1. tetragonal ordered MgSe0.2Te0.8 (space group I-4m2): r2SCAN+D3(BJ) m_h* (harmonic average over directions) 0.539 m_e
2. MgZnSe2 (space group P-4m2), +0.75% shear strain between [100] and [001]: PET-MAD-S 1.6 (machine-learned potential) average lattice thermal conductivity at 300 K 16.73 W/mK, κ_L perpendicular to c at 300 K 17.74 W/mK, κ_L,c(300 K) 14.73 W/mK, direction-averaged lattice contribution to the thermal conductivity at 300 K with every element isotopically pure 17.98 W/mK
3. Cr3Si (space group Pm-3n), -2.4% biaxial strain in the (110) plane: HSE06 electronic density of states near the Fermi level (within about 0.2 eV) 0.485 states/eV per atom, strain energy per atom 23.68 meV atom⁻¹, average of the two in-plane principal stresses (tension taken as positive) -14.94 GPa
4. half-Heusler TiIrAs: r2SCAN effective mass of electrons 0.24 m_e
5. Mg2Y3In (space group P-3m1): r2SCAN-L electronic density of states near the Fermi level (within about 0.2 eV) 0.872 states/eV per atom
6. In3Ga2As4Sb (space group R3m), +2% biaxial strain in the (0001) plane, other dimensions held: MACE-MPA-0 (machine-learned potential) strain energy per atom 7.690 meV atom⁻¹, average of the two in-plane principal stresses (tension taken as positive) 2.073 GPa
7. B1 KCl: PBEsol mean atomic volume 30.4 Å³/atom; vs experiment: volume 31.08 Å³/atom (298 K, diffraction)
8. rock-salt YN (space group Fm-3m), +3% uniaxial strain along [001]: HSE06 mean atomic volume 14.8 Å³/atom; vs experiment: unstrained YN (Fm-3m): volume 14.65 Å³/atom (diffraction)
9. monoclinic barium cadmium tin telluride (BaCdSn2Te4) (space group P2/m): PBEsol (remark: without LO-TO splitting) maximum zone-center phonon frequency (no LO-TO splitting) 130 1/cm
10. tetragonal intermetallic Mg4LaAl3 (space group P4/mmm): HSE06 computed bandgap 0.00 eV
11. tetragonal intermetallic ZnScZr2 (space group P4mm), keeping the MgScZr2 lattice: AM05 electronic density of states near the Fermi level (within about 0.2 eV) 1.234 states/eV per atom, average band velocity magnitude at E_F 1.948 10⁵ m/s
12. trigonal silver zirconium fluoride (Ag2ZrF6) (space group P-31m): SevenNet-l3i5 (machine-learned potential) (remark: doubtful: the cell is unstable against strain in DFT) elastic modulus C44 9.47 GPa, Poisson's ratio (Hill) 0.436, polycrystalline longitudinal sound velocity 3.414 km/s, speed of sound (shear waves, polycrystal) 1.153 km/s, Θ_D (elastic) 153.0 K
13. tetragonal cadmium indium lead arsenide (CdIn2PbAs4) (space group I-42m): HSE06 ΔE_f -0.21 eV atom⁻¹
14. orthorhombic GeCu2O4 (space group Fddd): HSE06 unit-cell parameter a 5.561 Å, cell parameter along the c axis 9.913 Å, volumetric mass density 5.715 g/cm3, mean nearest-neighbor separation 1.816 Å, min. Cu–1NN distance 1.939 Å, d_max from Cu to its first coordination shell 1.939 Å
15. Ba3Sn2O7 (space group Cmmm), -1% biaxial strain in the (001) plane: PBEsol minimum optical phonon frequency ω_min at the Γ point (imaginary modes negative) 16.46 1/cm, ε_∞ (isotropic average) 4.587, static refractive index n(0) averaged over directions 2.142
16. orthorhombic zirconium tantalum cobalt silicide (ZrTaCoSi2) (space group F222): r2SCAN (remark: doubtful) mean atomic volume 15.9 Å³/atom
17. TiMoAl (space group P63/mmc): HSE06 electronic density of states near the Fermi level (within about 0.2 eV) 0.383 states/eV per atom
18. MgZn5Se2Te4 (space group P3m1): r2SCAN computed minimum direct band gap 1.270 eV
19. orthorhombic intermetallic NbCoMo4 (space group Cmm2): LDA electronic density of states near the Fermi level (within about 0.2 eV) 0.783 states/eV per atom
20. tetragonal magnesium bismuth oxide (MgBi2O6) (space group P4_2/mnm), biaxial ε_∥ = -1%, (001) plane: r2SCAN (remark: doubtful) minimum optical phonon frequency ω_min at the Γ point (imaginary modes negative) 58.44 1/cm
21. trigonal cesium lithium rhodium chloride (Cs2LiRhCl6) (space group P-3m1): DD-RSH-CAM computed bandgap 5.99 eV
22. monoclinic lutetium scandium aluminum sulfide (LuScAl4S8) (space group C2/m): PET-MAD-S 1.6 (machine-learned potential) mean atomic volume 19.8 Å³/atom
23. orthorhombic zirconium titanium tungsten nitride (ZrTiW2N2) (space group Amm2): PBEsol minimum optical phonon frequency ω_min at the Γ point (imaginary modes negative) -50.53 1/cm
24. monoclinic Hg2SbPO4I2 (space group Pm): rVV10 (remark: doubtful: the cell and its end members may not have kept one structure) alloy formation enthalpy from the P21/m parent compounds HgSbO2I and HgPO2I 19.22 meV atom⁻¹